First-principles data

* CdZn2S3 (space group R3m, no. 160): HSE06 formation energy -0.9 eV atom⁻¹
* Ta4Ru5Zn(110) (space group P4/mmm, no. 123), 8.9 Å slab: HSE06 (remark: doubtful) density of states within about 0.2 eV of the Fermi energy 0.391 states/eV per atom
* Au5Sn (space group C2/m, no. 12): PET-OMat-S (machine-learned potential) V/N 19 Å³/atom [experiment: Au5Sn (R32): volume = 17.88 Å³/atom (diffraction)]
* chalcopyrite ZGP (space group I-42d, no. 122), Ag at the Ge position (Ag_Ge), site fraction 1/8: vdW-DF2 (remark: doubtful: the moment doesn't fit the electron count, so bands are partly filled on this k-mesh) calculated largest energy gap near the Fermi level 0.561 eV, calculated E_LUMO − E_HOMO 0.000 eV [experiment: undoped ZnGeP2 (I-42d): band gap = 2.2 eV]
* YSc4CuS8 (space group R3m, no. 160), neutral missing Sc atom (v_Sc) (6-fold site), relative to the pure elements, supercell of 28 atoms: SCAN+rVV10 (remark: doubtful: it includes the strain energy of another functional's geometry) defect formation energy 8.5 eV
* HSbS2 (space group P-1, no. 2): HSE06+D3(BJ) calculated largest energy gap near the Fermi level 1.948 eV, calculated E_LUMO − E_HOMO 1.948 eV
* ZrNbTe4 (space group C2/m), sheet, 1 layer: r2SCAN density of states within about 0.2 eV of the Fermi energy 0.533 states/eV per atom
* TaNiB(001) (space group Cmcm, no. 63), 9.1 Å slab: WC work function Φ 4.5 eV
* ErCu2In (space group Fm-3m): PBEsol net spin moment 0.7 μB/atom
* As4Se3 (tetraarsenic triselenide) (space group R-3m, no. 166), Pb at the As position (Pb_As) (3-fold site), site fraction 1/28: rVV10 ΔE_sub 0.2 eV
* 1T-palladium diselenide(11-20) (space group P-3m1, no. 164), 5.6 Å slab: HSE06 work function Φ 5.6 eV [experiment: PdSe2 (puckered pentagonal layered, Pbca): work function = 4.88 eV (film, 20 layers, Kelvin probe force microscopy)]
* YScCu2Ga2 (space group P-3m1), Zr substituting for Sc, 1 in 6: HSE06 ΔE_sub 0.3 eV
* HfZr3N (space group Pm-3m), neutral Zr vacancy, 40-atom cell: PBEsol density of states within about 0.4 eV of the Fermi energy 0.887 states/eV per atom
* NbMo6 (space group R-3, no. 148): MACE-MPA-0 (machine-learned potential) formation energy -0.1 eV atom⁻¹
* Sr2IrCu3Ga4 (space group P-4m2, no. 115), neutral Cu-on-Ga antisite defect (Cu_Ga) (site 3 of 3), 30 atoms per supercell: PBEsol density of states within about 0.4 eV of the Fermi energy 0.488 states/eV per atom
* Mg2Cd3Se2Te3(010) (space group Imm2, no. 44), 8.9 Å slab: r2SCAN E_vac − E_VBM 5.8 eV